Computed values

Within HSE06+D3(BJ), triclinic TaNbTiSnS$_{8}$ [P$\bar{1}$, #2] (remark: doubtful: the cell and its end members may not have kept one structure) is found to have an energy of mixing from Nb2TiSnS8 and Ta2TiSnS8 in the P-1 structure of -1.983 meV/atom.

monoclinic Tl$_{2}$CdSnTe$_{3}$Se [Cm, #8] was studied in DFT-r2SCAN, where its formation energy equals -0.3 eV/atom.

Within DFT (LDA), monoclinic ZrS$_{3}$ [P2$_{1}$/m, #11] (+2% uniaxial strain along [100]) is found to have a lowest optical phonon at the zone centre (negative if imaginary) of 79.17 cm⁻¹.

tetragonal Fe$_{2}$CoPtNi$_{2}$ [P4mm, #99] (-0.8% biaxial strain in the (110) plane) was studied in PBEsol+DMFT, where its largest lasting moment of a d shell in the paramagnet equals 2.425 μB and its largest instantaneous moment of a d shell equals 2.703 μB.

Mo2S3Se [Pm] was studied in HSE06+D3(BJ), where its calculated band gap equals 1.2 eV. When Mo2S3Se (alloy, P63/mmc) is measured, the optical gap is 1.79 eV (1 layer, photoluminescence).

Within DFT-r2SCAN, Sn2GeSi7 [Imm2] is found to have a shear modulus (Hill average) of 54.47 GPa, a Young's modulus (Hill average) of 133.1 GPa, a Poisson's ratio (Hill average) of 0.222, a Vickers hardness (empirical estimate) of 8.225 GPa and a longitudinal speed of sound in a polycrystal of 6.448 km/s.

Within DFT-r2SCAN, cubic ScTiAl$_{4}$ [F$\bar{4}$3m, #216] (on the lattice of ScHfAl4) is found to have a lowest optical phonon at the zone centre (negative if imaginary) of 147.9 cm⁻¹.

monoclinic InHgBi$_{2}$As$_{2}$ [Pm, #6] was studied in PET-OMat-S (machine-learned potential), where its lowest optical phonon at the zone centre (negative if imaginary) equals 22.03 cm⁻¹.